Computed values

Compound	Symmetry	Case	Theory	Calculated electronic band gap [eV]	expt.
MgTiO3	Cmc21	-	r2SCAN+D3(BJ)	2.92	MgTiO3 (R-3): band gap 3.7 eV (298 K)
LaGa6Al	P4/mmm	-	HISS	0.00	-
SnSi2Ge3N8	Pm	-	HSE06	3.79	-
1T-SiTe2	P-3m1	uniaxial strain ε = -1% along [11-20]	HSE06+D3(BJ)	0.00	-
BaRu2O6	P-31m	-	PBEsol	0.00	-
AsPO2F6	P-1	at p = 8 GPa	PBE0-1/3	9.22	-
wurtzite GaP	P63mc	-	evGW0@PBEsol	2.26	GaP (P63mc): band gap 2.19 eV (nanostructure, film, 10 K, photoluminescence excitation)
CaSnTe2	R-3m	in the unit cell of SrSnTe2	HSE06	1.60	-